{"formula": "WCr7Ho8O32", "sg": "I222", "xc": "r²SCAN+U", "formation energy per atom [eV/atom]": -2.85}
{"formula": "Nb4MnS8", "sg": "P63/mmc", "xc": "r2SCAN", "formation energy per atom [eV/atom]": -1.31}
{"formula": "Sn2Cd2As3P", "sg": "C2", "xc": "HSEsol", "formation energy per atom [eV/atom]": -0.17}
{"formula": "Ta8ScTm7C16", "sg": "P-1", "xc": "r2SCAN", "formation energy per atom [eV/atom]": -0.75}
{"formula": "L12 Pt3Sc", "xc": "PBEsol", "formation energy per atom [eV/atom]": -1.07, "observed": "formation enthalpy = -380 kJ/mol"}
{"formula": "Al2Sc4O", "sg": "I4/mmm", "xc": "r2SCAN", "formation energy per atom [eV/atom]": -1.14}
{"formula": "Be16TiGe15As32", "sg": "P-4", "xc": "r²SCANh", "formation energy per atom [eV/atom]": -0.26}
{"formula": "Hg2TeS", "sg": "R3m", "xc": "r²SCAN+rVV10", "formation energy per atom [eV/atom]": -0.14}
{"formula": "TlAsS2", "sg": "P21/c", "xc": "r²SCAN+rVV10", "formation energy per atom [eV/atom]": -0.33}
{"formula": "As2SeS2", "sg": "R-3m", "xc": "r²SCAN+D4", "formation energy per atom [eV/atom]": -0.04}
{"formula": "In2HgSe3", "sg": "C2/m", "xc": "r²SCAN+rVV10", "formation energy per atom [eV/atom]": -0.50}
{"formula": "GaGeO3", "sg": "P-31m", "xc": "r2SCAN", "formation energy per atom [eV/atom]": -1.82}
{"formula": "Sc2Ba3O6", "sg": "I4/mmm", "xc": "r2SCAN", "formation energy per atom [eV/atom]": -3.33}
{"formula": "La2BaTe4", "sg": "Pnma", "xc": "r2SCAN", "formation energy per atom [eV/atom]": -1.95}
{"formula": "MoZr7Ba16O32", "sg": "P4/mmm", "xc": "r²SCAN0", "formation energy per atom [eV/atom]": -3.33}
{"formula": "GdCN2F", "sg": "Cmcm", "xc": "r2SCAN", "formation energy per atom [eV/atom]": -1.82}
{"formula": "ThSc2", "sg": "Cmcm", "xc": "r2SCAN", "formation energy per atom [eV/atom]": 0.07}
{"formula": "TiPt2Si", "sg": "Pnma", "xc": "r2SCAN", "formation energy per atom [eV/atom]": -0.92}
{"formula": "Pb3GeO5", "sg": "P21", "xc": "r²SCAN+rVV10", "formation energy per atom [eV/atom]": -1.51}
{"formula": "Hf3Ga2Sb", "sg": "Cmcm", "xc": "r2SCAN", "formation energy per atom [eV/atom]": -0.51}
{"formula": "Pr2SeS2", "sg": "P-3m1", "xc": "r²SCAN+rVV10", "formation energy per atom [eV/atom]": -2.31}
{"formula": "Al3Ta", "sg": "R-3m", "xc": "r2SCAN", "formation energy per atom [eV/atom]": 0.00, "observed": "Al3Ta (I4/mmm): formation enthalpy = -26.1 kcal/mol, or -0.283 eV/atom (298 K)"}
{"formula": "YNaSe2", "sg": "R-3m", "xc": "r²SCAN+rVV10", "formation energy per atom [eV/atom]": -2.00}
{"formula": "B19 IrW", "sg": "Pmma", "xc": "r2SCAN", "formation energy per atom [eV/atom]": -0.30}
{"formula": "In2Pd", "sg": "Fm-3m", "xc": "r2SCAN", "formation energy per atom [eV/atom]": -0.48}
{"formula": "Sc6SiS5", "sg": "C2/m", "xc": "r²SCAN+rVV10", "formation energy per atom [eV/atom]": -1.95}
{"formula": "Ni2Zr4N", "sg": "Fd-3m", "xc": "r2SCAN", "formation energy per atom [eV/atom]": -0.84}
{"formula": "Sc2GeP", "sg": "Cmcm", "xc": "HSE06", "formation energy per atom [eV/atom]": -1.27}
{"formula": "LaSBr", "sg": "Pbca", "xc": "r2SCAN", "formation energy per atom [eV/atom]": -2.45}
{"formula": "V2Ca2O7", "sg": "P-1", "xc": "r2SCAN", "formation energy per atom [eV/atom]": -3.02, "observed": "formation enthalpy = -3083 kJ/mol (298 K, Kubaschewski's thermochemical tables)"}
{"formula": "BiAl8In3P12", "sg": "P1", "xc": "r2SCAN", "formation energy per atom [eV/atom]": -0.53}
{"formula": "NbGaO4", "sg": "C2/m", "xc": "HSE06", "formation energy per atom [eV/atom]": -2.44}